formula  space group  functional  remark  result  observed
NbON  Pca21  r2SCAN  -  volume per atom 10.5 Å³/atom  NbON (P21/c): volume 10.65 Å³/atom (diffraction)
barium aluminum oxide (BaAl2O4)  I-4  r2SCAN  without LO-TO splitting  highest-frequency Γ mode without LO–TO splitting 872 cm^-1  -
niobium nickel phosphide (NbNiP2)  P63/mmc  r2SCAN  -  enthalpy of formation -0.32 eV/atom  -
copper aluminum tin phosphide (CuAlSn2P4)  I-4  DD-r2SCANH with spin-orbit coupling  -  offset of the lowest direct gap above the band gap computed with DD-r²SCANH 0.03 eV  -
rhodium iodide (RhI3)  P-1  r2SCAN+rVV10  -  density 6.30 g/cm³; energy relative to competing phases 53 meV atom⁻¹; cohesive energy 2.85 eV/atom  RhI3 (monoclinic, C2/m): density 6.4 g/cm³ (298 K)
intermetallic Mg3NiPt2Sn3  P3m1  r2SCAN  -  metric chroma (C*) 15; color coordinate L* 79; color coordinate a* -1; color coordinate b* 15; smallest principal plasma frequency ħω_p 2.97 eV; total solar absorptance of a smooth, flat surface 38 %  -
zirconium oxide (Zr3O)  R-3c  r2SCAN+rVV10  -  density 6.74 g/cm³; energy relative to competing phases -14 meV atom⁻¹; cohesive energy 6.75 eV/atom; total DOS at the Fermi energy 0.34 per eV per atom  -
strontium rhodium mercury hydride (SrRhHgH)  P-6m2  r2SCAN  -  r2SCAN electron-phonon resistivity at 300 K in the lowest-resistivity direction 9.47 μΩ·cm; r2SCAN electrical resistivity anisotropy ratio (max/min) 1.16; electrical resistivity due to phonon scattering at 77 K, calculated with Ziman's formula and the r2SCAN functional 1.68 μΩ·cm; temperature coefficient of the phonon-limited resistivity at 300 K in r2SCAN 0.44 % per K; electron transport lifetime τ_tr at 300 K (Drude model, r2SCAN) 23.8 fs; plasma energy ħω_p (r2SCAN) 4.55 eV  -
potassium cobalt oxide (KCoO2)  P63/mmc  r2SCAN  -  calculated energy gap 1.78 eV  -
ThCuPO  P4/nmm  r2SCAN  -  density 9.04 g/cm³; cohesive energy 6.20 eV/atom; total DOS at the Fermi energy 0.035 per eV per atom  -
Tl3OCl  P63/mmc  HSE06  -  calculated min. direct gap 2.16 eV; density 8.08 g/cm³; energy relative to competing phases 35 meV atom⁻¹  -
potassium platinum telluride (K2PtTe2)  Immm  HSE06  -  calculated energy gap 1.51 eV  -
SrMg5Sb4  P-3m1  r2SCAN+rVV10  -  highest hole effective mass in any crystal direction 0.92 m₀; VB1–VB2 splitting at the VBM 0.23 eV; minimum CB to CB+1 separation ΔE_min around the CBM 0.28 eV; minimum splitting between the top two valence bands near the VBM 0.14 eV; limited conduction-band density-of-states mass 1.40 m₀  -
Cs2TeSe3  Cm  r2SCAN+rVV10  -  volume per atom 41.0 Å³/atom  -
intermetallic CaCd2  Imma  PBEsol  -  line resistivity at 8 nm linewidth and 300 K (square cross-section) 24.7 μΩ·cm  -
Ca3B2C4N4  C2/m  r2SCAN+rVV10  -  volume per atom 14.3 Å³/atom  -